DFT results

GGA-PBEsol gives Cd₃Hg₃S₄Te₂ (P3m1, trigonal) a volume of 27.9 Å^3/atom.
r²SCAN predicts that CaLaSi₂ (Pmc2₁, orthorhombic) has a volume of 24.7 Å^3/atom.
GGA-PBEsol predicts that Mn₂BiSe (C2/m, monoclinic) has a volume of 19.9 Å^3/atom.
r²SCAN predicts that ordered Hf₀.₂₅Zr₀.₇₅H₂ (I4/mmm, tetragonal) has a volume of 9.0 Å^3/atom.
HSE gives D022 HfAl3 (I4/mmm) a volume of 17.2 Å^3/atom.
LAK predicts that Ti₄C (Pm3̄m, cubic) has a volume of 15.5 Å^3/atom.
GGA-PBEsol gives Mg₂CdZn₃Te₆ (P3m1, trigonal) (+1.6% biaxial strain parallel to (0001)) a volume of 31.3 Å^3/atom.
SevenNet-l3i5+D3(BJ) (machine-learned potential) predicts that nitrogen dioxide (P1̄, triclinic) (external pressure of 8 GPa) has a volume of 10.2 Å^3/atom. Measurements on NO2 (P21/c) at ambient pressure find a volume of 13.54 Å³/atom (228 K, diffraction).
vdW-DF-cx gives YAlSi (I4₁md, tetragonal) a volume of 20.0 Å^3/atom. As measured, YAlSi (Cmcm) has a volume of 19.57 Å³/atom (diffraction).
GGA-PBEsol predicts that strontium metatantalate (P4/mmm, tetragonal) has a volume of 13.6 Å^3/atom. In experiments on SrTa2O6 (Pnma), the volume is 13.12 Å³/atom (diffraction).
r²SCAN predicts that Rb4OSe (P4/mmm) has a volume of 34.0 Å^3/atom.
r²SCAN+SOC predicts that BeZn₄Se₃Te₂ (Imm2, orthorhombic) (uniaxial [010] strain of -1.5%) has a volume of 23.7 Å^3/atom.
r²SCAN predicts that InGaAlBAs₃N (P1, triclinic) has a volume of 18.1 Å^3/atom.
vdW-DF3-opt2 predicts that YBiV2O8 (I-4m2) has a volume of 13.9 Å^3/atom.
SevenNet-l3i5 (machine-learned potential) gives α-VIr (uniaxial [100] strain of -0.5%) (remark: doubtful: it relaxed to a cell whose proportions differ from the given one's by over 8%) a volume of 13.9 Å^3/atom. Experiment gives unstrained VIr (Cmmm) a volume of 13.67 Å³/atom (diffraction).
LDA predicts that Ga4AlP2Bi3 (R3m) has a volume of 26.0 Å^3/atom.